RbLiZnSe2 in I-4m2 / PBEsol+D3 / cell volume per atom 23.2 Å^3/atom
tetragonal SrTiO3 / PET-OMat-S (machine-learned potential) / cell volume per atom 12.2 Å^3/atom; vs measured: volume = 11.84 Å³/atom (diffraction)
AuVO3 in R-3, #148 / r2SCAN / cell volume per atom 12.1 Å^3/atom
ScNb2Ru3 in P4/mmm / r2SCAN / cell volume per atom 15.9 Å^3/atom
TiIrAl5 in P4/mmm, #123 / LDA / cell volume per atom 15.7 Å^3/atom
Mg2OS in Pmmn, #59 / PET-OMat-S (machine-learned potential) / cell volume per atom 14.2 Å^3/atom
NiAs-type BeTe / PBEsol / cell volume per atom 18.7 Å^3/atom
Ba6Cu2AuBi3 in Immm, #71 / HISS / cell volume per atom 36.5 Å^3/atom
MoRu3Ge2 in P4/mmm, #123 / SG4 / cell volume per atom 13.7 Å^3/atom
Ag4SnIn in P4/mmm, #123 / r2SCAN / cell volume per atom 19.5 Å^3/atom
AuSbF6 in R-3 / HISS / cell volume per atom 19.6 Å^3/atom
rhombohedral BaTiO3 / PBEsol / cell volume per atom 12.7 Å^3/atom; vs measured: volume = 12.84 Å³/atom (diffraction)
PdSe2F in C222_1, #20, +2% [100] uniaxial strain / PBEsol / cell volume per atom 18.6 Å^3/atom
chalcopyrite ZnSnAs2, +1% (001) biaxial strain / PET-MAD-S 1.6 (machine-learned potential) / cell volume per atom 25.6 Å^3/atom; vs measured: unstrained ZnSnAs2 (I-42d): volume = 25.04 Å³/atom (diffraction)
SnTaNbO6 in Cm, #8 / Hartree-Fock (remark: doubtful: it relaxed to a cell whose proportions differ from the given one's by over 8%) / cell volume per atom 16.7 Å^3/atom
Sn3PtS4Se4 in P3m1, #156 / SCAN+rVV10 (remark: doubtful: the cell isn't fully relaxed) / cell volume per atom 23.4 Å^3/atom